According to DFT (PBE), a neutral Sb vacancy (next to 1 Al and 3 Ga) in Al2Ga3InSb6 [P3m1, #156] (relative to the pure elements, supercell of 36 atoms) (remark: doubtful: it includes the strain energy of another functional's geometry) has a formation enthalpy of 2.1 eV.

At the DFT (PBEsol) level, ordered Zr0.5Ti0.5N [R-3m, #166] shows a density of states within about 0.4 eV of the Fermi energy of 0.394 states/eV per atom.

According to DFT (PBE), MnP-type zirconium monotelluride has a lattice parameter a of 7.433 angstrom, a length of lattice vector b of 3.791 angstrom, a c lattice constant of 7.022 angstrom, a mass density of 7.345 g/cm³, an average nearest-neighbor distance of 2.889 angstrom and a closest atom–atom distance of 2.889 angstrom. In experiments on ZrTe (Pnma), a = 7.391, b = 3.772, c = 6.943 Å (293 K, diffraction, on the paper's own axes).

At the DFT (PBE) level, LaTiSi2 [Pmn21] shows a density of states within about 0.2 eV of the Fermi energy of 0.708 states/eV per atom.

At the DFT-LDA level, the (010) facet of ordered Ga0.8Al0.2As [Cm, #8] (8.0-Å-thick slab) shows an ionization energy of 5.2 eV.

According to DFT-LDA, the (001) facet of TiW [P21/m, #11] (20.5-Å-thick slab) has an electron work function of 3.7 eV.

At the DFT (PBE) level, MnS2Zn [P3m1, #156] shows a calculated largest eigenvalue gap in the neighborhood of the Fermi level of 0.263 eV and a calculated energy of the lowest unoccupied state relative to the highest occupied state of 0.263 eV.

According to HSE06 hybrid DFT, a neutral Bi-on-Mn antisite (next to 4 Cl and 2 S) in MnBiS2Cl [C2/m] (30-atom cell) (remark: doubtful: the moment doesn't fit the electron count, so bands are partly filled on this k-mesh) has a calculated largest eigenvalue gap in the neighborhood of the Fermi level of 1.097 eV, a calculated energy of the lowest unoccupied state relative to the highest occupied state of 0.000 eV, a total spin moment per cell of 25.5 Bohr magnetons and a largest atomic spin magnetic moment of 4.526 Bohr magnetons.

According to r2SCAN meta-GGA, Ta substituting for Ti (3-fold site) in Al2C4Ti3W3 [P-3m1, #164] (1 of 12 replaced) has a density of states within about 0.4 eV of the Fermi energy of 0.339 states/eV per atom.

According to DFT (PBE), a slab cut parallel to the (111) plane of Au (gold) (around 12 Å in thickness) has an electron work function of 5.2 eV.

At the DFT (PBEsol) level, the (110) facet of CoHfW [Fmmm, #69] (6.4-Å-thick slab) shows a calculated band gap Eg of 0.0 eV.

According to PBE+D3(BJ), the (001) facet of MgO (magnesia) (8.4-Å-thick slab) has a CBM depth below vacuum of 1.6 eV. As measured, MgO (Fm-3m) has an electron affinity of 0.85 eV.

According to MACE-MPA-0 (machine-learned potential), Ge2O8SiTi [Pmmn, #59] has a formation energy of -2.4 eV per atom.

At the rev-vdW-DF2 level, the (001) surface of CrB [Cmcm] (4.3 Å film) shows a total magnetic moment per atom of 0.3 μB per atom.

At the DFT (PBEsol) level, the (001) surface of MnS2 [Pa-3] (5.4 Å film) shows an average nearest-neighbor distance of 2.212 angstrom, a vertical distance between the film's topmost and bottommost nuclei of 4.250 angstrom and a closest atom–atom distance of 2.206 angstrom.

According to r2SCAN meta-GGA, AuInO2 [R-3m, #166] has a density of states within about 0.4 eV of the Fermi energy of 0.104 states/eV per atom.

At the DFT (PBE) level, ZrTi2N3 [Immm] shows a density of states within about 0.2 eV of the Fermi energy of 0.430 states/eV per atom, a Voigt–Reuss–Hill shear modulus of 161.1 GPa, a VRH-averaged elastic modulus E of 399.9 GPa, an isotropic Poisson ratio (VRH) of 0.241, an aggregate compressional wave velocity VP of 8.858 km/s and an isotropic aggregate VS of 5.172 km/s.

At the DFT (PBE) level, Sn2GeSiO8 [Pmmm] shows a formation energy of -1.8 eV per atom.

According to DFT (PBE), GeHfO8SiSn [P2, #3] has an average distance from Ge to its 6 nearest neighbors of 1.963 angstrom and an average distance from Hf to its 6 nearest neighbors of 2.081 angstrom.

According to DFT (PBE), D023 HfAl3 [I4/mmm] has a mean atomic volume of 17 Å³ per atom.

At the HSE06@PBE level, cubic BAs [F-43m] shows a calculated minimum vertical band gap of 4.065 eV. In the lab, BAs (F-43m) shows a smallest direct gap of 4.12 eV (zinc blende, 300 K, spectroscopic ellipsometry).

At the rSCAN level, the (001) surface of TiO2 [Pnma] (13.5 Å film) shows a CBM depth below vacuum of 4.0 eV. Experimentally, TiO2 (rutile, P42/mnm) has an electron affinity of 4 eV (single crystal, vacuum-reduced n-type, derived using Au work function 4.9 eV, Au Schottky barrier height).

At the revPBE level, Ag2BiO3 [Pc] (remark: doubtful: it includes the strain energy of another functional's geometry) shows a formation energy of -0.4 eV per atom.

At the DFT (PBEsol) level, rutile vanadium dioxide [P42/mnm, #136] shows a density of states within about 0.2 eV of the Fermi energy of 0.507 states/eV per atom, a DOS spin polarization near EF of 82.87 % and a largest atomic spin magnetic moment of 1.015 Bohr magnetons.